{"formula": "InAlP2", "sg": "Cm", "xc": "GGA-PBEsol", "calculated band gap [eV]": 1.51, "expt.": "In0.5Al0.5P (zincblende random alloy, F-43m): smallest direct gap 2.6 eV (film, low-temperature optical absorption)"}
{"formula": "(110)-oriented zinc-blende CdTe surface", "case": "thickness t = 11.6 Å", "xc": "HSE06 hybrid DFT", "calculated band gap [eV]": 2.14, "expt.": "bulk CdTe (F-43m): band gap 1.44 eV"}
{"formula": "Ga2TeSe", "sg": "P-3m1", "case": "sheet, 2 layers", "xc": "HSE06@PBE", "calculated band gap [eV]": 1.69, "expt.": "GaTe0.5Se0.5 (alloy, monoclinic, C2/m): band gap 1.8 eV (nanostructure, photoluminescence)"}
{"formula": "(100)-oriented GaAlN2 surface", "sg": "Pmn2_1", "case": "thickness t = 4.7 Å", "xc": "HSE06@PBE", "calculated band gap [eV]": 2.89}
{"formula": "Na3LiH4", "sg": "Pm-3m", "xc": "GW (G₀W₀@PBE)", "calculated band gap [eV]": 5.71}
{"formula": "GeCrTe3", "sg": "R-3", "xc": "DFT-LDA", "remark": "doubtful: the k-points may have missed a band edge, or a crossing of bands", "calculated band gap [eV]": 0.35, "expt.": "band gap 0.6 eV (indirect, approximate)"}
{"formula": "ScCu3In2O6", "sg": "C2/m", "xc": "HSE06 hybrid DFT", "calculated band gap [eV]": 2.41}
{"formula": "(11-20)-oriented BaSnF6 surface", "sg": "R-3", "case": "thickness t = 11.4 Å", "xc": "HSEsol", "calculated band gap [eV]": 7.19}